First-principles data

With DFT (PBEsol), we obtain for Mg₂Yb in P6₃/mmc a formation enthalpy of -0.09 eV per atom. Experiment gives it a formation enthalpy of -41 kJ/mol (by high-temperature drop calorimetry).

With DFT (LDA), we obtain for ordered InSe₀.₅S₀.₅ in R3m a formation enthalpy of -0.56 eV per atom.

Calculations on As₂In₄PSb in Amm2 with PET-OMat-S (machine-learned potential) yield a formation enthalpy of -0.17 eV per atom.

Calculations on NbMoN2 in P-6m2 with DFT (LDA) (remark: doubtful: it includes the strain energy of another functional's geometry) yield a formation enthalpy of -1.04 eV per atom.